Calculated properties

[GGA-PBEsol] WRuN₂ in Cc: density of states within about 0.4 eV of the Fermi level = 0.422 states/eV per atom
[GGA-PBEsol] ordered Mg₀.₅Zn₀.₅O in R3m, -1.2% isotropic strain within the (0001) plane (remark: doubtful): hole mass (harmonic mean over directions) = 0.734 m_e
[rev-vdW-DF2] Li6F5Br in P2/m, at 6 GPa (remark: doubtful): hole mass (harmonic mean over directions) = 0.556 m_e
[GGA-PBE] BVC2 in R3m: volume = 9.0 Å³/atom
[PBE+D3(BJ)] In₃Ga₄AlSe₈ in P3m1, -1% uniaxial strain parallel to [1-100]: volume = 26.1 Å³/atom
[PET-OMat-S (machine-learned potential)] TlCuSnN2 in P-4m2: volume = 19.2 Å³/atom
[GGA-PBE] TiCrC in P3m1: Drude plasma energy (along c) = 2.141 eV, resistivity times mean free path, ρλ (mean over directions) = 13.56 10⁻¹⁶ Ω m², resistivity times mean free path, ρλ (in the basal plane) = 11.80 10⁻¹⁶ Ω m², resistivity times mean free path, ρλ (along c) = 19.28 10⁻¹⁶ Ω m²
[PET-OMAD-S+D3(BJ) (machine-learned potential)] cristobalite-type aluminum orthophosphate in I-4: volume = 14.9 Å³/atom; vs lab value: AlPO4 (P3221): volume = 12.88 Å³/atom (298 K, diffraction)